Calculated properties

Within vdW-DF-cx, orthorhombic Au2SiTe3 in No. 36 is found to have a computed smallest direct gap of 0.646 eV.
rhombohedral MgS4SeZn4 in No. 160 (+2% biaxial strain in the (0001) plane) was studied in PBEsol, where its energy relative to the unstrained cell equals 6.796 meV/atom and its mean in-plane stress, positive in tension equals 2.596 GPa.
Within PBEsol, spinel ZnGa2O4 in Fd-3m is found to have a volume of 10.4 Å³ per atom.
orthorhombic HfO4Zr in No. 31 (-1.5% uniaxial strain along [100]) was studied in r²SCAN, where its lowest optical phonon at the zone centre (negative if imaginary) equals 93.79 cm⁻¹, its mean electronic relative permittivity equals 5.550 and its long-wavelength refractive index (mean over directions) equals 2.356.
Within PET-OMat-S (machine-learned potential), tetragonal Fe2SiSn3 in No. 107 is found to have a bulk modulus of 77 GPa.
tetragonal AlGaSe5 in No. 82 was studied in vdW-DF-C09, where its volume equals 24.2 Å³ per atom.
Within PBEsol, monoclinic CuInSe3Sr in No. 11 is found to have an elastic Debye temperature of 240.2 K.
Cs3KH4 in Pm-3m was studied in PET-OMAD-S (machine-learned potential), where its Poisson's ratio (Hill average) equals 0.246, its longitudinal speed of sound in a polycrystal equals 2.700 km/s, its transverse speed of sound in a polycrystal equals 1.566 km/s and its elastic Debye temperature equals 168.9 K.
Within r²SCAN, Sn2TeSe4S2 in C2 is found to have a computed smallest direct gap of 1.446 eV.
Within PBEsol, monoclinic BGa2InPSb3 in No. 8 (+1% biaxial strain in the (010) plane) is found to have a computed band gap of 0.00 eV.
Within PBEsol, monoclinic CoCuNi2 in No. 10 is found to have an energy of formation of 0.06 eV per atom.
Within WC, trigonal CaCu2Ga2Sr in No. 164 is found to have a volume of 21.3 Å³ per atom.
trigonal MoS3Sn2Te3 in No. 156 was studied in r²SCAN+rVV10 (remark: without LO-TO splitting), where its top optical phonon equals 336 cm⁻¹.
hexagonal MnCoGe in P63/mmc (+1.6% biaxial strain in the (10-10) plane) was studied in r²SCAN (remark: without LO-TO splitting), where its top optical phonon equals 282 cm⁻¹.
As measured, GeO2 (rutile-type, P42/mnm) has a highest zone-centre phonon of 873 cm⁻¹ (300 K, micro-Raman spectroscopy). pyrite-type GeO2 was studied in PBEsol (remark: without LO-TO splitting), where its top optical phonon equals 685 cm⁻¹.
rhombohedral GdKTe2 in No. 166 was studied in PBEsol, where its net moment equals 1.75 μB per atom.
Within r²SCAN, Sb4O4TeS in Cmmm is found to have a density of 6.750 g/cm³, a mean distance to the nearest neighbour of 2.449 Å, a lattice constant a of 5.387 Å, a lattice constant b of 12.06 Å, a lattice constant c of 5.385 Å and a mean distance from the Sb site to its 4 nearest neighbours of 2.257 Å.
trigonal Al3As2GaSb2 in No. 156 (+2.25% shear strain between [0001] and [11-20]) was studied in r²SCAN, where its mean distance to the nearest neighbour equals 2.519 Å, its shortest distance from Al to its first shell of neighbours equals 2.472 Å and its longest distance from Al to its first shell of neighbours equals 2.670 Å.
Within PET-OMat-S (machine-learned potential), tetragonal Al6CuLa2Si in No. 99 is found to have an elastic constant C44 of 42.14 GPa, a Poisson's ratio (Hill average) of 0.288, a longitudinal speed of sound in a polycrystal of 5.384 km/s, a transverse speed of sound in a polycrystal of 2.939 km/s and an elastic Debye temperature of 359.6 K.
cubic CaLi2Si in No. 216 was studied in r²SCAN, where its volume equals 19.9 Å³ per atom.
Experimentally, BiNbO4 (Pnna) has an optical gap of 3.08 eV (at an unstated temperature, by diffuse reflectance, on a polycrystal). tetragonal BiNbO4 in No. 88 was studied in PBE0, where its computed band gap equals 4.75 eV.
rhombohedral F6FeMg in No. 148 was studied in r²SCAN, where its spin polarisation near the Fermi level equals 100 % and its largest spin moment on one atom equals 3.390 μB.
Within SOGGA, orthorhombic As4PdSr3 in No. 71 (+2.4% biaxial strain in the (001) plane) is found to have a computed band gap of 0.00 eV.
hexagonal Ni5Pt in No. 187 (+1.5% biaxial strain in the (0001) plane) was studied in HSE06, where its density of states within about 0.2 eV of the Fermi level equals 0.251 states/eV per atom, its spin polarisation near the Fermi level equals 5.41 % and its largest spin moment on one atom equals 1.328 μB.